TaNbN2 [P-6], W substituting for Ta (3-fold site), 16.7% W
functional: DFT-r2SCAN
density of states within about 0.4 eV of the Fermi level: 0.176 states/eV per atom

orthorhombic TiIrO4 [Cmmm, orthorhombic]
functional: DFT-PBEsol
remark: without LO-TO splitting
highest zone-center phonon frequency: 773 cm-1

MgO (magnesium oxide)
functional: revTPSS
volume: 9.4 Å³/atom
lab value: volume = 9.34 Å³/atom (diffraction)

HfZrW2O10 [P1]
functional: CHGNet 0.3.0+D3(BJ) (machine-learned potential)
volume: 12.6 Å³/atom

gray antimony (Sb), (11-20) slab, 8.8 Å film
functional: WC
work function: 4.40 eV
lab value: Sb (R-3m): work function = 4.55 eV (polycrystal, preferred literature value)

Al4Te2SeS, sheet
functional: DFT-r2SCAN
remark: doubtful
ionization energy: 5.41 eV

rhombohedral Si2CGe(11-20) slab [R3m, rhombohedral], 5.1 Å film
functional: DFT-PBEsol
work function: 4.79 eV

rhombohedral BeSiP2(11-20) slab [R3m, rhombohedral], 10.8 Å film
functional: HSE06@PBE
calculated band gap: 0.83 eV

monoclinic HfZrO4 (HZO) [Pc, monoclinic], (010) slab, 10.6 Å film
functional: DFT-PBEsol
electron affinity: 3.09 eV

IrNiSi2, slab model of the (010) surface, about 12 Å thick (on the ordered crystal's own axes), with Ru for the outermost Ir
functional: DFT-PBE
mean distance to the nearest neighbour: 2.319 Å
height between the outermost atoms: 10.91 Å
distance from a replaced site to the nearest atom of the rest of the film: 2.294 Å

B2 nickel monoaluminide(110) slab, 22.3 Å film
functional: DFT-PBEsol
work function: 4.85 eV
lab value: work function = 4.8 eV (single crystal, (110) face)

trigonal Cd2ZnTe3 [P3m1, trigonal], substitutional gallium impurity at the zinc site, 1 in 4
functional: DFT-PBE
lattice constant a: 4.617 Å
lattice constant c: 11.25 Å
mean distance from the doped site to its 4 nearest neighbours: 2.849 Å
change in volume per atom: 1.661 %